DFT results

compound	space group	case	theory	result	experimental value
ordered ZnS<sub>0.75</sub>Te<sub>0.25</sub>	Cm	-3% equibiaxial strain in (001)	Stillinger-Weber (force field)	volume 22 A^3/atom	-
t-Te	-	-	PBEsol	volume 32 A^3/atom	volume = 33.77 Å³/atom (diffraction)
GeSi2N4	R3m	at 4 GPa	LDA	theoretical E<sub>g</sub> (direct) 2.626 eV	-
cubic SrTiO<sub>3</sub>	Pm-3m	+3% equibiaxial strain in (001)	PBEsol	frequency of the lowest Γ-point optical mode (negative values denote imaginary frequencies) -228.2 cm^-1	-
YScAlN<sub>3</sub>	C2/m	under an applied pressure of 6 GPa	SCAN	conduction-band effective mass 0.32 m₀	-
body-centered cubic V	-	-	MACE-MPA-0 (machine-learned potential)	Voigt–Reuss–Hill shear modulus 20.28 GPa; polycrystalline Young's modulus (Hill) 58.68 GPa; c<sub>11</sub> 270.5 GPa; c<sub>12</sub> 142.4 GPa; c<sub>44</sub> 6.93 GPa; Poisson's ratio (Hill) 0.447	shear modulus = 46.7 GPa (A2), Young's modulus = 130 GPa (bcc), C11 = 228 GPa (cubic, single crystal, 293 K), C12 = 119 GPa (bcc), C44 = 42.6 GPa (single crystal), Poisson's ratio = 0.36 (commercial-purity metal)
ordered TiSnS<sub>3.5</sub>Se<sub>0.5</sub>	P3m1	uniaxial strain ∥ [1-100]: +2.4%	r2SCAN+rVV10	theoretical E<sub>g</sub> (direct) 0.244 eV	-
AlGa<sub>2</sub>BN<sub>4</sub>	Cm	under an applied pressure of 5 GPa	HSE06@PBE	theoretical E<sub>g</sub> (direct) 4.314 eV	-